First-principles data

The point defect H$_\text{i}$[0] in tetragonal Ge4 Pd1 Rh3 Sr2 [P$\bar{4}$m2, tetragonal] (30-atom supercell, referenced to the pure elements) was studied in PET-OMAD-S (machine-learned potential), where its energy of formation equals 0.11 eV.

The point defect Ir$_\text{Ca}$ (site 1 of 2) in monoclinic tricalcium divanadate (Ca$_{3}$V$_{2}$O$_{8}$) [C2/m, monoclinic] (site fraction 1/12) was studied in r²SCAN (remark: doubtful: the cell's symmetry or starting geometry may have kept it from a lower structure), where its substitution energy E$_{sub}$ equals 8.67 eV.

The (100) facet of tetragonal Bi3 La1 [I4/mmm, tetragonal] (d$_{slab}$ = 11.8 Å) was studied in HSE06, where its calculated band gap equals 0.00 eV.

The point defect Bi$_\text{Se}$ (site 2 of 3) in trigonal Hf1 Pt2 S3 Se3 [P3m1, trigonal] (site fraction 1/12) was studied in r2SCAN+rVV10, where its substitution energy E$_{sub}$ equals 2.77 eV.

Within r²SCAN, the point defect Ta$_\text{Sc}$ in rocksalt scandium monoselenide [Fm$\bar{3}$m, cubic] (site fraction 1/16) is found to have a DOS within ~0.4 eV of E$_{F}$ of 0.595 states/eV per atom.

The point defect Se$_\text{S}$ (site 3 of 3) in α-gadolinium(III) sulfide (site fraction 1/24) was studied in PBEsol, where its lattice parameter along the a axis equals 7.261 Å, its b-axis length equals 3.906 Å, its unit cell dimension c equals 15.08 Å, its average bond length at the dopant site (6 nearest neighbors) equals 2.896 Å and its relative change in volume per atom equals 0.621 %.

The point defect Vac$_\text{As}$[0] (site 1 of 2) in monoclinic Al6 As2 P3 Sb1 [Cm, monoclinic] (36-atom supercell, referenced to the pure elements) was studied in SevenNet-0 (machine-learned potential), where its energy of formation equals 2.94 eV.

Within PET-OMat-S (machine-learned potential), the point defect C$_\text{i}$[0] in tetragonal Ba1 In3 Mg1 [I4mm, tetragonal] (25-atom supercell, referenced to the pure elements) is found to have an energy of formation of 2.76 eV.

Within BEEF-vdW, Sc2BiTe [R-3m] is found to have a lowest Γ-point phonon frequency excluding acoustic modes (imaginary reported as negative) of 97.07 cm^-1.

Within r²SCAN, the (001) facet of orthorhombic Cs1 Ga1 Hg2 Te4 [I222, orthorhombic] (d$_{slab}$ = 4.7 Å) is found to have a calculated minimum direct energy gap of 2.350 eV.

rhombohedral In1 Pb1 Rh3 S2 [R$\bar{3}$m, rhombohedral] was studied in r²SCAN, where its DOS within ~0.4 eV of E$_{F}$ equals 0.302 states/eV per atom.

Measurements on As2Se3 (P21/c) find a volume of 25.93 Å³/atom (diffraction). trigonal diarsenic triselenide (As$_{2}$Se$_{3}$) [P$\bar{3}$m1, trigonal] was studied in PET-MAD-S 1.6+D3(BJ) (machine-learned potential), where its mean atomic volume equals 23.2 Å³/atom.

Within PET-OMat-S (machine-learned potential), Ba2Fe3CuGa10 [Cm] is found to have a polycrystalline transverse sound velocity of 2.249 km s⁻¹ and a Debye temperature from elastic constants of 276.6 K.

tetragonal Cu2 Mo1 Ti5 [I4/mmm, tetragonal] was studied in EAM (force field), where its Hill-averaged shear modulus G$_{H}$ equals 44.94 GPa, its isotropic Young's modulus in the Voigt–Reuss–Hill (VRH) scheme equals 119.7 GPa, its C$_{11}$ equals 198.7 GPa, its C$_{12}$ equals 49.14 GPa, its C$_{13}$ equals 106.3 GPa and its C$_{33}$ equals 144.6 GPa.

Within DD-PBE0, C substituting for N (site 5 of 7) in InGa2Al4N7 [R3m] (1 in 21) is found to have a calculated energy of the lowest unoccupied state relative to the highest occupied state of 0.000 eV.

Within PBEsol, the (100) surface of Cd2ZnS2Te [Imm2] (8.3 Å film) is found to have an E$_{surf}$ of 0.31 J/m2.

Within r²SCAN, the point defect Cl$_\text{S}$ (4-fold site) in monoclinic As1 Na1 S2 [Cc, monoclinic] (site fraction 1/16) is found to have a substitution energy E$_{sub}$ of -0.04 eV.

A neutral Ag vacancy (next to 3 Ag and 9 Pt) in Pt2Ag [P3] (36-atom cell) was studied in optB88-vdW, where its DOS within ~0.4 eV of E$_{F}$ equals 0.895 states/eV per atom.

Within PBEsol, rhombohedral Li1 Na1 O6 Te1 Ti1 [R3, rhombohedral] is found to have a mean atomic volume of 11.9 Å³/atom.

A vanadium substitutional on Nb in 2H-niobium(IV) sulfide [P6$_{3}$/mmc, hexagonal] (site fraction 1/8) was studied in r2SCAN+D3(BJ) (remark: doubtful: the cells may be in different spin or electronic states, so their differences needn't come from the stated change), where its substitution energy E$_{sub}$ equals 0.32 eV.

Within LAK, Pb substituting for Al in PdAl2 [Fm-3m] (12.5% Pb) (remark: doubtful) is found to have a DOS within ~0.4 eV of E$_{F}$ of 0.378 states/eV per atom.

Within WC, the point defect Vac$_\text{Se}$[0] in a sheet of Hf3 Se2 (periodic cell with 20 atoms) (remark: doubtful) is found to have an E$_{vac}$ − E$_{F}$ of 3.76 eV.

The point defect Rh$_\text{Ti}$ in geikielite (magnesium titanium trioxide) (site fraction 1/8) was studied in HSE06 (remark: doubtful: it includes the strain energy of another functional's geometry), where its substitution energy E$_{sub}$ equals 8.11 eV.

Within r²SCAN, the (010) surface of Co3PdNi6 [P21/m] (3.5 Å film) is found to have an E$_{surf}$ of 2.31 J/m2.

In the lab, CdO (Fm-3m) shows a mean surface energy of 0.5 J/m² (rough surface enthalpy from heat of dissolution of powder, heat of solution calorimetry). The (0001) facet of hexagonal cadmium monoxide (CdO) [P6$_{3}$/m, hexagonal] (d$_{slab}$ = 7.4 Å) was studied in r²SCAN, where its E$_{surf}$ equals 0.72 J/m2.

Within SevenNet-l3i5 (machine-learned potential), monoclinic O4 Sr1 Y1 [C2/m, monoclinic] is found to have a B$_{0}$ of 68 GPa.

Within PBEsol, a neutral Cu-on-Ca antisite in Ca2CoCuN2 [Pmmm] (24-atom cell, from the pure elements) is found to have an energy of formation of 3.86 eV.

The (10$\bar{1}$0) facet of rhombohedral sodium azide (d$_{slab}$ = 6.3 Å) was studied in r²SCAN, where its calculated minimum direct energy gap equals 2.864 eV.

Within r2SCAN+D3(BJ)-ATM, the point defect Ti$_\text{Sc}$ (9-fold site) in orthorhombic Sb1 Sc5 Si2 [Fmmm, orthorhombic] (site fraction 1/20) (remark: doubtful: it includes the strain energy of another functional's geometry) is found to have a substitution energy E$_{sub}$ of -0.19 eV.

Within LDA, the point defect B$_\text{i}$[0] in rhombohedral Cu4 Pt3 [R3, rhombohedral] (periodic cell with 28 atoms) is found to have a DOS within ~0.4 eV of E$_{F}$ of 0.531 states/eV per atom.

As substituting for Ge (next to 3 Ge, 5 Mo and 2 Si) in Mo3Ge4Si2 [C2/m] (1 in 12) was studied in HSE06, where its substitution energy E$_{sub}$ equals 0.31 eV.

La substituting for Sr in SrY3Zn4 [P4/mmm] (1 in 4) was studied in HISS, where its DOS within ~0.4 eV of E$_{F}$ equals 0.579 states/eV per atom.